First-principles data

At the r2SCAN+rVV10 level, S2 Si1 (space group No. 5) shows a volume of 25.4 Å³ per atom. In the lab, S2 Si1 (I-42d) shows a volume of 21.34 Å³/atom (diffraction).

According to r²SCAN, Cu1 La2 Si2 Zn1 (space group No. 187) has an electrons per atom (filled shells, Zn 3d) of 9.9, a band centre from the Fermi level (filled shells, Zn 3d) of -7.58 eV, an electrons per atom (filled shells, Si 3p) of 3.4 and a band centre from the Fermi level (filled shells, Si 3p) of -2.22 eV.

At the HSE level, Ag1 In1 O8 Se2 (space group No. 148) shows a calculated band gap of 3.72 eV.

At the r²SCAN level, As3 Sb2 Sc6 Te1 (space group No. 12) shows an electrons per atom (filled shells, Sc 3d) of 1.8, a band centre from the Fermi level (filled shells, Sc 3d) of -2.76 eV, an electrons per atom (filled shells, Sb 5s) of 1.6, a band centre from the Fermi level (filled shells, Sb 5s) of -9.57 eV, an electrons per atom (filled shells, Sb 5p) of 4.0 and a band centre from the Fermi level (filled shells, Sb 5p) of -2.64 eV.